Calculated properties

- L12-ordered PtFe3: PBE net moment 2.14 μB/atom; vs measured: saturation moment per atom 2.15 μB
- CoPtCu [P3m1, trigonal], (0001) biaxial strain, ε∥ = +4.5%, ε⊥ = 0: PBE net moment 0.68 μB/atom
- NiI2, 2D form: SCAN (remark: not the ground state) net moment 0.67 μB/atom
- FePtNi4 [P3m1, trigonal]: r2SCAN net moment 0.98 μB/atom
- VO2, 2D form, using the NbO2 cell parameters: PBEsol net moment 0.20 μB/atom
- RuIr2Co [C2/m, monoclinic], (001)-plane biaxial strain: +1.6%: BLYP net moment 0.34 μB/atom
- CaCr2O4 [Imma, orthorhombic]: PBEsol net moment 0.00 μB/atom
- FePdPt2 [Pmmm, orthorhombic], under +2.25% shear between [010] and [100]: PBEsol net moment 0.00 μB/atom